First-principles data

Ga3SiCN3 (Pm, No. 6), temperature: 300, grain: 1000 | r²SCAN | lattice thermal conductivity along c at 300 K by the Boltzmann equation in r2SCAN 125.73 W/(m K)
AlSrGeF (P3m1, No. 156), temperature: 300 | r²SCAN | lattice thermal conductivity along c at 300 K by the Boltzmann equation in r2SCAN 4.12 W/(m K) | rise in the lattice thermal conductivity in r2SCAN at 300 K with one isotope of each element 0.94 %
zinc telluride, temperature: 300 | r2SCAN+rVV10 | lattice thermal conductivity along c at 300 K by the Boltzmann equation in r2SCAN 20.56 W/(m K) [lab value: thermal conductivity 0.18 W/(cm K), or 18 W/(m K) (cubic, 300 K)]
SnZr3O8 (P1, No. 1), temperature: 300 | r²SCAN | lattice thermal conductivity along c at 300 K by the Boltzmann equation in r2SCAN 6.11 W/(m K)
Sc2CaTe4 (C2/m, No. 12), temperature: 300 | r2SCAN+rVV10 | lattice thermal conductivity along c at 300 K by the Boltzmann equation in r2SCAN 3.75 W/(m K)
gamma-Zn3(PO4)2 (P21/c), temperature: 300 | r²SCAN | lattice thermal conductivity along c at 300 K by the Boltzmann equation in r2SCAN 1.67 W/(m K)
BeZn3Te4 (I-42m, No. 121), temperature: 300 | r2SCAN+rVV10 | lattice thermal conductivity along c at 300 K by the Boltzmann equation in r2SCAN 15.27 W/(m K)
InLuO3 (Ibca, No. 73), temperature: 300 | r²SCAN | lattice thermal conductivity along c at 300 K by the Boltzmann equation in r2SCAN 9.72 W/(m K) | rise in the lattice thermal conductivity in r2SCAN at 300 K with one isotope of each element 0.03 %
InMg2CuS4 (Pmn2_1, No. 31), temperature: 300 | r²SCAN | lattice thermal conductivity along c at 300 K by the Boltzmann equation in r2SCAN 6.55 W/(m K)
SnZrO4 (P2/c, No. 13), temperature: 300 | r²SCAN | lattice thermal conductivity along c at 300 K by the Boltzmann equation in r2SCAN 13.36 W/(m K) | rise in the lattice thermal conductivity in r2SCAN at 300 K with one isotope of each element 1.54 %
wurtzstannite HgCu2GeS4, temperature: 300 | r²SCAN | lattice thermal conductivity along c at 300 K by the Boltzmann equation in r2SCAN 1.48 W/(m K)
Cd5Se4S (I-4, No. 82), temperature: 300 | r²SCAN | lattice thermal conductivity along c at 300 K by the Boltzmann equation in r2SCAN 6.29 W/(m K)
Mg5SeS4 (I4/m), temperature: 300 | r2SCAN+rVV10 | lattice thermal conductivity along c at 300 K by the Boltzmann equation in r2SCAN 7.82 W/(m K)
CuInTeS (Cc), temperature: 300 | r²SCAN | lattice thermal conductivity along c at 300 K by the Boltzmann equation in r2SCAN 6.47 W/(m K)
Mg2SbN3 (C2/m, No. 12), temperature: 300, grain: 20 | r²SCAN | lattice thermal conductivity along c at 300 K by the Boltzmann equation in r2SCAN 13.23 W/(m K)
Al2InP3 (Cc, No. 9), temperature: 300 | r²SCAN | lattice thermal conductivity along c at 300 K by the Boltzmann equation in r2SCAN 25.73 W/(m K)
InMg2AgTe4 (Pmn2_1, No. 31), temperature: 300 | r2SCAN+rVV10 | lattice thermal conductivity along c at 300 K by the Boltzmann equation in r2SCAN 2.21 W/(m K)
Si2Se (P2_12_12, No. 18), temperature: 300 | r2SCAN+rVV10 | lattice thermal conductivity along c at 300 K by the Boltzmann equation in r2SCAN 2.21 W/(m K)
AlGeTe3 (R-3), temperature: 300 | r2SCAN+rVV10 | lattice thermal conductivity along c at 300 K by the Boltzmann equation in r2SCAN 1.13 W/(m K)
Zn2GeTe4 (I-4, No. 82), temperature: 300 | r²SCAN | lattice thermal conductivity along c at 300 K by the Boltzmann equation in r2SCAN 3.92 W/(m K)
sodium zinc orthosilicate (Pc, No. 7), temperature: 300 | r²SCAN | lattice thermal conductivity along c at 300 K by the Boltzmann equation in r2SCAN 6.23 W/(m K)
GaMg2CuS4 (Pmn2_1, No. 31), temperature: 300 | r²SCAN | lattice thermal conductivity along c at 300 K by the Boltzmann equation in r2SCAN 5.85 W/(m K) | rise in the lattice thermal conductivity in r2SCAN at 300 K with one isotope of each element 0.84 %
Zn3CdS4 (I-42m, No. 121), temperature: 300 | r²SCAN | lattice thermal conductivity along c at 300 K by the Boltzmann equation in r2SCAN 13.20 W/(m K) | rise in the lattice thermal conductivity in r2SCAN at 300 K with one isotope of each element 5.1 %
kesterite ZnCu2SiTe4, temperature: 300 | r²SCAN | lattice thermal conductivity along c at 300 K by the Boltzmann equation in r2SCAN 7.81 W/(m K)
pyrochlore samarium stannate, temperature: 300 | r²SCAN | lattice thermal conductivity along c at 300 K by the Boltzmann equation in r2SCAN 5.08 W/(m K)
Mg2CdSe3 (Cmc21), temperature: 300 | r2SCAN+rVV10 | lattice thermal conductivity along c at 300 K by the Boltzmann equation in r2SCAN 5.89 W/(m K)
Zn3TeS2 (Imm2, No. 44), temperature: 300 | r²SCAN | lattice thermal conductivity along c at 300 K by the Boltzmann equation in r2SCAN 14.91 W/(m K) | rise in the lattice thermal conductivity in r2SCAN at 300 K with one isotope of each element 7.4 %
gallium monophosphide, temperature: 300, grain: 1 | r²SCAN | lattice thermal conductivity along c at 300 K by the Boltzmann equation in r2SCAN 101.93 W/(m K) [lab value: thermal conductivity 0.77 W/(cm K) (cubic, 300 K)]
ZrCuSiAs-type ZnLaAsO (P4/nmm, No. 129), temperature: 300 | r²SCAN | lattice thermal conductivity along c at 300 K by the Boltzmann equation in r2SCAN 3.18 W/(m K) | rise in the lattice thermal conductivity in r2SCAN at 300 K with one isotope of each element 0.74 %
BaBS3 (P2_1/c, No. 14), temperature: 300 | r²SCAN | lattice thermal conductivity along c at 300 K by the Boltzmann equation in r2SCAN 1.12 W/(m K)
orthorhombic MgSiN2 (Pna21), temperature: 300 | r²SCAN | lattice thermal conductivity along c at 300 K by the Boltzmann equation in r2SCAN 58.70 W/(m K) [lab value: thermal conductivity 23 W/(m K) (polycrystal, 300 K)]
orthorhombic germanium(II) sulfide, temperature: 300 | r2SCAN+D3 | lattice thermal conductivity along c at 300 K by the Boltzmann equation in r2SCAN 4.36 W/(m K) [lab value: thermal conductivity 2 W/(m K) (single crystal, 298 K, approximate)]